Computed values

Crystal, Symmetry, Case, Method, Remark, Result, experiment
TaReB4, P-6m2, -, LDA, -, atomic volume 9.1 Å³ per atom, -
Ga4TeSe2S, P3m1, -, MACE-MPA-0+D3(BJ) (machine-learned potential), -, bulk modulus B0 33 GPa, -
hcp K, -, -, GGA-PBEsol, -, polycrystalline longitudinal sound velocity 2.450 km s⁻¹; S-wave velocity of the polycrystalline material 1.210 km s⁻¹; Debye temperature from elastic wave velocities 97.68 K, "K (Im-3m): longitudinal speed of sound 2.23 km/s (298 K), Debye temperature 91.1 K (referred to 0 K); K (bcc, Im-3m): transverse speed of sound 1230 m/s"
W2SSe2Te, Cm, -, r2SCAN+D3(BJ), -, length of lattice vector a 13.50 angstrom; length of lattice vector b 3.325 angstrom; c 5.753 angstrom; theoretical density 8.931 g/cc; mean NN distance 2.501 angstrom; cell angle beta (conventional cell) 99.25 degrees, -
AlBN2, P3m1, "under biaxial strain of -3.6% in the (0001) plane, other dimensions fixed", WC, -, computed minimum vertical band gap 4.996 eV, -
ZrTe2, P-3m1, -, GGA-PBEsol, -, density of states within about 0.2 eV of the Fermi energy 0.345 states/eV per atom, -
TaNb3C4, Cmmm, +2% biaxial strain in the (001) plane, GGA-PBE, -, d_max from C to its first coordination shell 2.299 angstrom; (001) out-of-plane strain -1.146 %, -
Cd2Zn3Te5, R3m, -, GGA-PBEsol, -, theoretical density 5.787 g/cc; mean NN distance 2.666 angstrom; length of lattice vector a 4.398 angstrom; c 54.42 angstrom; average distance from the Te site to its 4 nearest neighbors 2.705 angstrom, -
NdCoB2, Pmn21, -, PET-OMat-S (machine-learned potential), -, atomic volume 13.0 Å³ per atom, -
alpha-TiPt, -, -, r²SCAN, -, computed bandgap 0.00 eV, -
PtRuNi2Si4, Pm, -, revPBE, -, density of states within about 0.2 eV of the Fermi energy 0.302 states/eV per atom, -
Cs2Pb2BrCl5, I4/mmm, -, r²SCAN, -, atomic volume 37.3 Å³ per atom, -
Ni, Fm-3m, -, LDA, -, density of states within about 0.2 eV of the Fermi energy 1.613 states/eV per atom; avg. Fermi velocity vF 2.952 10⁵ m/s; spin polarisation near the Fermi level -79.20 %; largest local spin magnetic moment μ_spin 0.616 Bohr magnetons, "ordered moment 0.6 μB (for Ni, reduced to saturation at 0 K)"
Ca2CdZnO4, P4/mmm, -, SevenNet-0 (machine-learned potential), -, bulk modulus B0 115 GPa, -
Y2Ru3Ni, R-3m, +3% biaxial strain parallel to (11-20), GGA-PBEsol, -, length of lattice vector a 5.259 angstrom; c 13.22 angstrom; theoretical density 8.763 g/cc; mean NN distance 2.712 angstrom; shortest Ni–neighbor distance in the first coordination shell 2.651 angstrom; d_max from Ni to its first coordination shell 2.689 angstrom, -
InGaTe2, I222, under uniaxial strain of -1% in the [100] direction, GGA-PBE, -, atomic volume 30.8 Å³ per atom, -
CaFeF4, I4/mcm, -2.4% biaxial strain parallel to (001), MACE-MPA-0 (machine-learned potential), -, strain energy per atom 6.599 meV atom⁻¹; average in-plane stress (σxx + σyy)/2 (tensile > 0) -3.502 GPa, -
ZnHgS2, P-4m2, under uniaxial strain of +0.75% in the [100] direction, GGA-PBE, -, strain energy per atom 0.252 meV atom⁻¹; axial stress under uniaxial loading (tensile positive) 0.430 GPa, -
ilmenite-type LiNbO3, R-3, -, SevenNet-0 (machine-learned potential), -, atomic volume 11.7 Å³ per atom, volume 11.26 Å³/atom (diffraction)
KI, Cmcm, -, rev-vdW-DF2, -, atomic volume 40.7 Å³ per atom, KI (Fm-3m): volume 44.09 Å³/atom (diffraction)
La4YLuO9, Cm, +0.5% biaxial strain parallel to (100), GGA-PBEsol, doubtful, orientationally averaged effective hole mass (harmonic average) 2.697 mₑ, -
AgVS2O8, C2/m, -, PBE+U, -, largest local spin magnetic moment μ_spin 1.900 Bohr magnetons, -
Nb2S5, C2, -, GGA-PBE, -, effective mass of electrons 2.12 mₑ, -
NaTlZn2F6, Pmm2, P = 5 GPa, SCAN, doubtful, orientationally averaged effective hole mass (harmonic average) 1.169 mₑ, -